compound, space group, theory, volume per atom [A^3/atom], observed
Ag₆ZnSi, P6̄m2, r²SCAN, 16.5, -
trifluorosulfonium tetrafluoroborate ((SF₃)(BF₄)), R3, optB86b-vdW, 16.8, (SF3)(BF4) (Pnma): volume = 13.77 Å³/atom (diffraction)
Ti₄O₃N, Pm3̄m, r²SCAN, 9.7, -
Cs₃CdGaTe₄, P2₁2₁2₁, HSE06, 47.0, -
Ag₂RhIrS₄, P3̄m1, HSE06, 19.5, -
NaSnTe₂, R3̄m, r2SCAN+rVV10, 30.3, -
Be₇SiN₆, R3̄m, r²SCAN, 7.3, -
PbBi₂Te₂Se₂, R3̄m, r2SCAN+rVV10, 31.9, -
ilmenite-type LN, R3̄, HSEsol, 10.9, volume = 11.26 Å³/atom (diffraction)
Ca2PbZr3O9, Pnma, r²SCAN, 13.3, -
In₇As₅S₃, P3m1, r2SCAN+rVV10, 26.9, -
BiAl₂Sn₃P₂Se₄S₈I, P1, r2SCAN+rVV10, 28.6, -